{"compound": "trigonal Be2Cd2S3Se", "space_group": "P3m1", "method": "GW (G0W0 from r2SCAN)", "calculated E_g [eV]": 2.30}
{"compound": "tetragonal Sr-Zr-Pd compound SrZrPd2", "space_group": "P4/mmm", "method": "PBEsol+DMFT", "largest local d moment surviving at long times in the paramagnet [μ_B]": 0.020, "largest instantaneous d-shell magnetic moment [μ_B]": 0.693, "quasiparticle mass renormalisation": 1.005}
{"compound": "orthorhombic copper silicide Cu2Si", "space_group": "Immm", "method": "DFT (PBEsol)", "Poisson's ratio (Voigt–Reuss–Hill average)": 0.349, "polycrystalline longitudinal elastic wave velocity v_l [km/s]": 5.545, "polycrystalline shear wave velocity [km/s]": 2.668, "elastic Debye temperature θ_D [K]": 391.6}
{"compound": "rhombohedral Ta-Co-Ni compound Ta2CoNi3", "space_group": "R-3m", "method": "SevenNet-l3i5 (machine-learned potential)", "remark": "doubtful: the cell and its end members may not have kept one structure", "energy relative to the composition-weighted average of TaCo2 and TaNi2 in their Fd-3m forms [meV atom⁻¹]": -6.215}
{"compound": "monoclinic barium yttrium zirconium oxide Ba2YZrO6", "space_group": "C2/m", "method": "HSE06 hybrid DFT", "average volume per atom [A^3/atom]": 15.8}
{"compound": "LiGaH", "space_group": "R-3m", "method": "r2SCAN meta-GGA", "remark": "doubtful", "calculated density [g/cm^3]": 3.108, "average nearest-neighbour interatomic distance [Å]": 1.729, "lattice parameter c [Å]": 15.56}
{"compound": "NiAu2CuSn2", "space_group": "Immm", "system": "at 8 GPa", "method": "HSE06 hybrid DFT", "calculated E_g [eV]": 0.00}
{"compound": "trigonal lithium lutetium silver phosphide LiLuAg2P2", "space_group": "P-3m1", "method": "DFT (PBEsol)", "average volume per atom [A^3/atom]": 16.5}
{"compound": "Sr6PbO8", "space_group": "Fm-3m", "method": "r2SCAN meta-GGA", "ε_s": 12.7}
{"compound": "tetragonal Hf-Ta-In compound HfTa3In8", "space_group": "I4/mmm", "method": "DFT-LDA", "D(E) averaged from about 0.4 eV below to about 0.4 eV above E_F [states/eV per atom]": 0.459}
{"compound": "MgZrSe2", "space_group": "P63/mmc", "method": "MS1", "enthalpy of formation [eV atom⁻¹]": -1.30}
{"compound": "tetragonal In2S2Se", "space_group": "I41md", "method": "HSE06 hybrid DFT", "calculated minimum direct energy gap [eV]": 2.696}
{"compound": "Zr3As", "space_group": "Pm-3n", "method": "optPBE-vdW", "enthalpy of formation [eV atom⁻¹]": -0.40}
{"compound": "BaAl2Te4", "space_group": "P4/nbm", "method": "r2SCAN meta-GGA", "average volume per atom [A^3/atom]": 36.0, "experiment": "volume 34.77 Å³/atom (diffraction)"}
{"compound": "trigonal Ti2Sn3S4Se6", "space_group": "P3m1", "method": "HSE06 hybrid DFT", "remark": "doubtful: it includes the strain energy of another functional's geometry", "enthalpy of formation [eV atom⁻¹]": -0.72}
{"compound": "CdGe3C2", "space_group": "P3m1", "system": "at 5 GPa", "method": "DFT-LDA", "frequency of the lowest Γ-point optical mode (negative values denote imaginary frequencies) [1/cm]": 63.49}
{"compound": "orthorhombic Ag-Cu compound Ag4Cu", "space_group": "Fmmm", "method": "DFT (PBEsol)", "calculated density [g/cm^3]": 10.53, "average nearest-neighbour interatomic distance [Å]": 2.734, "average bond length from Cu to its 12 closest atoms [Å]": 2.722}
{"compound": "Ga3AlBP5", "space_group": "R3m", "system": "-0.75% uniaxial strain along [11-20]", "method": "DFT (PBEsol)", "strain energy [meV atom⁻¹]": 0.455, "σ_uniaxial (tensile > 0) [GPa]": -1.057}
{"compound": "triclinic ZnScGaSe3Te", "space_group": "P1", "method": "DFT (PBEsol)", "average volume per atom [A^3/atom]": 27.1}
{"compound": "rhombohedral lead cadmium selenide Pb4CdSe5", "space_group": "R-3m", "method": "r2SCAN meta-GGA", "hole conductivity effective mass (directional harmonic mean) [m_0]": 0.221}
{"compound": "GaAl3AsSb3", "space_group": "Amm2", "system": "at 1 GPa", "method": "HSE06 hybrid DFT", "remark": "without LO-TO splitting", "highest-frequency Γ mode without LO–TO splitting [1/cm]": 361}
{"compound": "monoclinic calcium nickel silicide CaNiSi2", "space_group": "C2/m", "method": "DFT (PBEsol)", "D(E) averaged from about 0.4 eV below to about 0.4 eV above E_F [states/eV per atom]": 0.342, "frequency of the highest optical mode at Γ in the computed cell [1/cm]": 373.9}
{"compound": "trigonal ZrPtSSe3", "space_group": "P3m1", "method": "rVV10", "frequency of the lowest Γ-point optical mode (negative values denote imaginary frequencies) [1/cm]": 27.56}
{"compound": "trigonal Ga3NAs2", "space_group": "P3m1", "system": "+2.4% equibiaxial strain in (10-10)", "method": "rev-vdW-DF2", "calculated E_g [eV]": 0.00}